Simulation summary

Task: estimate the LDA (VWN) result for trigonal RbZnSbI₆ (space group P312).
Answer: computed Eg (direct) 2.305 eV

Task: estimate the DFT-PBEsol result for orthorhombic ordered In₀.₅Al₀.₅P₀.₅Sb₀.₅ (space group Pmm2) (at p = 1 GPa).
Answer: lowest zone-centre optic mode frequency (negative when imaginary) 61.04 cm⁻¹, directionally averaged lattice thermal conductivity κL at room temperature 17.38 W m-1 K-1 and average lattice thermal conductivity of the isotopically pure crystal at room temperature 17.50 W m-1 K-1

Q: What does SevenNet-l3i5 (machine-learned potential) give for FeRh2In (space group P4/mmm) (at 3 GPa) (remark: doubtful: it relaxed to a cell whose proportions differ from the given one's by over 8%; without LO-TO splitting)?
A: The highest phonon wavenumber at q = 0 (without LO–TO splitting) is 194 cm⁻¹.

Q: What does DFT-PBEsol give for spinel ZnGa₂O₄ (uniaxially strained by -1.5% along [111])?
A: The computed bandgap energy is 2.51 eV.

Task: estimate the DFT (r2SCAN) result for tetragonal YTiRu₂ (space group P4/mmm).
Answer: near-Fermi-level density of states (DOS, window half-width ≈ 0.2 eV) 0.428 states/eV per atom, average band velocity magnitude at EF 6.534 10⁵ m/s, ħω_p (directional average) 5.706 eV, ab-plane unscreened plasma frequency 5.819 eV, c-axis Drude plasma frequency 5.473 eV and product of resistivity and electron mean free path, averaged over directions 11.30 10⁻¹⁶ Ω m²

Q: What does DFT (r2SCAN) give for monoclinic ordered Mg₀.₇₅Zn₀.₂₅Se₀.₂₅Te₀.₇₅ (space group Cm) (under biaxial strain of -1.5% in the (100) plane)?
A: The lowest zone-centre optic mode frequency (negative when imaginary) is 41.39 cm⁻¹.

Task: estimate the optB88-vdW result for rhombohedral Ti₃Mo₂ (space group R3̄m).
Answer: near-Fermi-level density of states (DOS, window half-width ≈ 0.2 eV) 1.329 states/eV per atom

Task: estimate the DFT (r2SCAN) result for tetragonal PdCuAsS (space group P4/nmm).
Answer: lowest zone-centre optic mode frequency (negative when imaginary) 33.51 cm⁻¹

Q: What does DFT-PBEsol give for rhombohedral LiFeHf₂O₆ (space group R3)?
A: The magnetic moment is 0.50 μ_B/atom.

Q: What does hybrid DFT (HSE06) give for WRuPtNi (space group I-4m2)?
A: The E_form is -0.15 eV per atom.

Task: estimate the r2SCAN+D4 result for CsO2Cl (space group Cmcm) (remark: without LO-TO splitting).
Answer: highest phonon wavenumber at q = 0 (without LO–TO splitting) 832 cm⁻¹

Task: estimate the PET-OMat-S (machine-learned potential) result for Ir3Ni2 (space group C2/m).
Answer: bulk elastic modulus 272 GPa

Q: What does SevenNet-l3i5 (machine-learned potential) give for tetragonal ordered CdS₀.₂₅Se₀.₅Te₀.₂₅ (space group P4/mmm)?
A: The Voigt–Reuss–Hill shear modulus is 25.00 GPa, the Young's modulus (Voigt–Reuss–Hill average) is 65.77 GPa, the elastic constant C11 is 91.83 GPa, the elastic constant C12 is 45.33 GPa, the elastic constant C13 is 40.15 GPa and the elastic constant C33 is 100.0 GPa.

Q: What does DSH give for tetragonal ordered Cd₀.₅Zn₀.₅S (space group P4̄m2) (uniaxially strained by +1.6% along [001])?
A: The computed Eg (direct) is 2.925 eV.

Q: What does PET-OMat-S (machine-learned potential) give for tetragonal ordered CdGe₀.₅Si₀.₅Bi₂ (space group I4̄) (at p = 3 GPa) (remark: without LO-TO splitting)?
A: The highest phonon wavenumber at q = 0 (without LO–TO splitting) is 297 cm⁻¹.

Q: What does r2SCAN+D3(BJ)-ATM+SOC give for orthorhombic VRh₂Ir (space group Ama2)?
A: The E_form is -0.47 eV per atom.

Q: What does TM give for beta-Cu2HgI4 (space group I-42m) (+1.5% uniaxial strain along [001])?
A: The V/N is 31.7 Å³ per atom.
As measured, unstrained Cu2HgI4 (I-42m) has a volume of 32.45 Å³/atom (diffraction).

Q: What does DFT (r2SCAN) give for SrZrSi2O7 (space group C2) (+2% biaxial strain in the (001) plane)?
A: The maximum distance from Zr to its first-shell neighbors is 2.158 Å and the lattice strain perpendicular to the (001) planes is -2.099 %.

Task: estimate the PET-OMat-S (machine-learned potential) result for triclinic Ag₂HgCl₃I (space group P1).
Answer: bulk elastic modulus 12 GPa

Q: What does DFT (r2SCAN) give for rhombohedral NbTiCN (space group R3m) (at p = 7.5 GPa) (remark: without LO-TO splitting)?
A: The highest phonon wavenumber at q = 0 (without LO–TO splitting) is 683 cm⁻¹.

Task: estimate the PET-OMat-S (machine-learned potential) result for trigonal Pd₉Ag₂Au (space group P3̄m1).
Answer: bulk elastic modulus 152 GPa

Q: What does DFT (LDA) give for MoCo6Ga (space group P4/mmm)?
A: The near-Fermi-level density of states (DOS, window half-width ≈ 0.4 eV) is 1.325 states/eV per atom.

Q: What does DFT-PBEsol give for tetragonal K₂ScBO₄ (space group I4̄) (remark: without LO-TO splitting)?
A: The highest phonon wavenumber at q = 0 (without LO–TO splitting) is 892 cm⁻¹.

Q: What does r2SCAN+rVV10 give for orthorhombic ordered Sn₀.₂₅Si₀.₇₅ (space group Imm2) (uniaxially strained by -0.8% along [001])?
A: The elastic strain energy is 0.636 meV per atom and the tension-positive uniaxial stress is -1.097 GPa.

Task: estimate the HSE06@PBE result for tetragonal BaS₂ (space group I4/mmm).
Answer: computed Eg (direct) 2.179 eV

Q: What does DFT-PBEsol give for trigonal ordered AlP₀.₅Sb₀.₅ (space group P3m1) (uniaxially strained by +3% along [112̄0]) (remark: without LO-TO splitting)?
A: The highest phonon wavenumber at q = 0 (without LO–TO splitting) is 407 cm⁻¹.

Task: estimate the DFT (LDA) result for Sr6ZrO8 (space group Fm-3m) (remark: doubtful: it includes the strain energy of another functional's geometry).
Answer: E_form -3.27 eV per atom

Task: estimate the HSEsol result for tetragonal Cu₂YGaSe₄ (space group I4̄2m).
Answer: computed bandgap energy 2.05 eV

Task: estimate the DFT-PBEsol result for tetragonal Na₂CuPS₄ (space group I4̄).
Answer: E_form -0.70 eV per atom

Q: What does PET-MAD-S 1.6 (machine-learned potential) give for orthorhombic LiInSSe (space group I2₁2₁2₁) (uniaxially strained by -1.5% along [100])?
A: The elastic strain energy is 0.418 meV per atom and the tension-positive uniaxial stress is -0.367 GPa.

Task: estimate the DFT (r2SCAN) result for α-TeO2 (space group P41212) (-3% biaxial strain in the (110) plane).
Answer: lowest zone-centre optic mode frequency (negative when imaginary) 61.53 cm⁻¹, average electronic part of the relative permittivity 5.316 and polarization-averaged long-wavelength refractive index 2.306
In the lab, unstrained TeO2 (P41212) shows a refractive index of 2.35. In the lab, unstrained TeO2 (alpha, tetragonal paratellurite, P41212) shows an electronic permittivity of 5.38 (single crystal, along c, 300 K, FT-IR reflectance).

Task: estimate the PET-OMAD-S (machine-learned potential) result for orthorhombic Cu₂SiS₂Se (space group Imm2).
Answer: Voigt–Reuss–Hill shear modulus 31.92 GPa, Young's modulus (Voigt–Reuss–Hill average) 84.90 GPa, Hill-averaged Poisson ratio 0.330, isotropic aggregate VP 5.254 km/s, isotropic aggregate VS 2.648 km/s and ΘD (elastic) 336.5 K